r²SCAN gives macedonite (TiPbO₃) a cell volume per atom of 13.0 Å3/atom. In the lab, TiPbO3 (P4mm) shows a volume of 12.68 Å³/atom (298 K, diffraction).
r²SCAN gives AgP₂ in P2₁/c a lattice constant a of 6.212 angstrom, a cell parameter along the b axis of 5.085 angstrom, a c lattice constant of 7.843 angstrom, a theoretical density of 4.960 g/cm3, a mean NN distance of 2.298 angstrom and a β angle of the conventional unit cell of 113.4 deg. When it is measured, a = 6.217, b = 5.059, c = 7.806 Å (on the paper's own axes) and the density is 5.01 g/cm³.
GGA-PBEsol gives ZnCr₂B in P6₃/mmc a ΔEf of 0.05 eV per atom.
PET-MAD-S 1.6 (machine-learned potential) predicts that In₅PAs₂Sb₂ in C2/m has a ΔEf of -0.09 eV per atom.
MACE-MPA-0 (machine-learned potential) gives AgRhMoW in Pmmm a lowest Γ-point phonon frequency excluding acoustic modes (imaginary reported as negative) of 38.44 cm^-1.
GGA-PBEsol predicts that TiAg₃KSe₄ in P4̄3m has a static εr of 6.9.
r2SCAN+D3(BJ) gives ThOHI in R3̄m a ΔEf of -2.40 eV per atom.
GGA-PBEsol gives wurtzite GaP in P6₃mc (P = 0.5 GPa) (remark: without LO-TO splitting) an ω_max(Γ) of 369 cm^-1. In the lab, GaP (zinc blende, F-43m) at ambient pressure shows a highest zone-centre phonon of 367 cm⁻¹ (Raman spectroscopy).
HSE predicts that PdNiCo₄Y₆ in I4/mmm (under uniaxial strain of +2.4% in the [100] direction, other dimensions fixed) has a mean density of states in a window of roughly ±0.4 eV centred on EF of 0.475 states/eV per atom, a spin polarisation of the electronic states near the Fermi level of 12.78 %, a maximum local spin moment of 1.627 μB, an E_strain of 4.880 meV atom⁻¹ and a σ_uniaxial (tensile > 0) of 2.862 GPa.
r²SCAN predicts that IrRuY in Imma (biaxially strained by -1.5% in the (001) plane) has a lowest Γ-point phonon frequency excluding acoustic modes (imaginary reported as negative) of 77.55 cm^-1.
GGA-PBEsol gives Au₂SrO₂ in I4₁/amd a conduction-band effective mass of 0.11 m_e.
r²SCAN predicts that KScF₄ in P4/mmm has a static εr of 13.2.
vdW-DF-C09 predicts that Zn₃Hg₂SSe₄ in R3m ((112̄0) in-plane biaxial strain of +3.6%, no out-of-plane cell relaxation) has an E_strain of 27.79 meV atom⁻¹ and an average in-plane stress (tensile positive) of 4.756 GPa.
PBEsol+DMFT predicts that TiIr5P in P4/mmm has a maximum PM-phase persistent d-shell moment of 0.000 μB, a largest instantaneous d-shell moment m_inst of 1.553 μB and a quasiparticle mass enhancement of 1.007.
DFT-LDA predicts that ZnPd₃Ca₂ in R3̄m has a ΔEf of -0.75 eV per atom.
BEEF-vdW gives Ru2PtGa4 in I4/mmm a mean density of states in a window of roughly ±0.2 eV centred on EF of 0.483 states/eV per atom.
PET-OMat-S (machine-learned potential) gives PbS2 in P42/mnm a lowest Γ-point phonon frequency excluding acoustic modes (imaginary reported as negative) of -74.81 cm^-1.
r2SCAN+SOC predicts that RuMo₃ in P2/m (in the Mo₃Ag lattice) has a mean density of states in a window of roughly ±0.2 eV centred on EF of 1.121 states/eV per atom and an average vF of 3.859 10⁵ m/s.
r2SCAN+D3(BJ) gives 3R-WS₂ in R3m a lowest Γ-point phonon frequency excluding acoustic modes (imaginary reported as negative) of 299.8 cm^-1, an average lattice thermal conductivity at 300 K of 131.1 W m-1 K-1, a phonon thermal conductivity κph in the plane normal to c at 300 K of 194.9 W m-1 K-1 and an orientation-averaged phonon thermal conductivity at 300 K for isotopically pure material of 181.1 W m-1 K-1. Experimentally, WS2 (P63/mmc) has a thermal conductivity of 53 W/(m K) (bilayer) and a thermal conductivity of 124 W/(m K) (in the basal plane, 295 K).
r²SCAN predicts that Cs2PdSe2 in Immm has a cell volume per atom of 32.7 Å3/atom.
HSE gives RuSi2 in Fm-3m a mean density of states in a window of roughly ±0.2 eV centred on EF of 0.624 states/eV per atom and an average vF of 6.571 10⁵ m/s.
PET-OMat-S (machine-learned potential) predicts that Al₄Pt₃Co in R3 (P = 6 GPa) has a cell volume per atom of 13.8 Å3/atom.
rVV10 predicts that Zr₃S₃Se₂Te in R3 has a direction-averaged hole mass mh (harmonic mean) of 0.262 m_e, a GH of 20.98 GPa, an E_VRH of 52.19 GPa, an elastic constant C11 of 107.2 GPa and an elastic constant C12 of 24.37 GPa.
PET-OMat-S (machine-learned potential) predicts that Ni₂LuSi₂ in I4/mmm (uniaxial strain ∥ [100]: +2%) (remark: without LO-TO splitting) has an ω_max(Γ) of 434 cm^-1.